DFT results

r2SCAN+rVV10 gives rock-salt LaN (Fm3̄m, no. 225) a computed band gap of 0.12 eV.

optB88-vdW gives cubic PrB₆ (Pm3̄m, no. 221) (remark: 4f levels left out) a computed band gap of 0.00 eV.

DFT-LDA predicts that orthorhombic Ba₂BiInSe₅ (Cmc2₁, no. 36) has a computed band gap of 0.94 eV. Experimentally, it has an optical gap of 1.4 eV (powder, 298 K, diffuse reflectance).

BLYP gives FeSi-type OsSi a computed band gap of 0.40 eV. Experiment gives OsSi (P213) a band gap of 0.34 eV (direct).

B3LYP gives Ruddlesden–Popper Sr3Ti2O7 (I4/mmm) a computed band gap of 3.71 eV. In the lab, it shows a band gap of 3.2 eV (layered perovskite).

BLYP predicts that cubic Gd₃Ga₅O₁₂ (Ia3̄d, no. 230) has a computed band gap of 3.07 eV. As measured, it has a band gap of 5.7 eV (garnet, 298 K).

r²SCAN predicts that rhombohedral CrF₃ (R3̄c, no. 167) has a computed band gap of 3.01 eV.

vdW-DF2 gives rhombohedral Tl₃AsSe₃ (R3m, no. 160) a computed band gap of 0.98 eV. In the lab, Tl3AsSe3 (R3m) shows a band gap of 1.3 eV.

G0W0 from r2SCAN gives ZnAs2 (P21/c) (on the r2SCAN structure) a computed band gap of 1.08 eV. Measurements on it find a band gap of 0.9 eV (298 K).

CAM-B3LYP predicts that Li2MoO3(TeO3) (P21/c) (on the r2SCAN structure) has a computed band gap of 7.30 eV.

vdW-DF2 predicts that HgIn₂S₄ thiospinel has a computed band gap of 0.00 eV. In experiments on HgIn2S4 (Fd-3m), the band gap is 2.0 eV (spinel, 300 K, direct, optical).

B3LYP gives monoclinic Li(H₂SeO₃)(HSeO₃) (Pc, no. 7) (on the r2SCAN structure) (remark: it relaxed far from the starting structure) a computed band gap of 6.22 eV. When it is measured, the optical gap is 4.9 eV (single crystal, 293 K, optical absorption edge).

HSE gives vacancy-ordered double perovskite Rb₂TeBr₆ (on the r2SCAN+rVV10 structure) a computed band gap of 2.41 eV. As measured, it has an optical gap of 2.07 eV (powder, UV-visible absorption edge).

r2SCANh predicts that tetragonal NiTa₂O₆ (P4₂/mnm, no. 136) (on the r2SCAN+U structure) has a computed band gap of 4.10 eV.

RPBE predicts that trigonal Cs₃Bi₂I₆Cl₃ (P3̄m1, no. 164) (remark: it relaxed far from the starting structure) has a computed band gap of 2.37 eV. As measured, Cs3Bi2I6Cl3 (P-3m1) has a band gap of 2.07 eV.

revPBE predicts that TlTiO(PO4) (Pna21) has a computed band gap of 2.81 eV.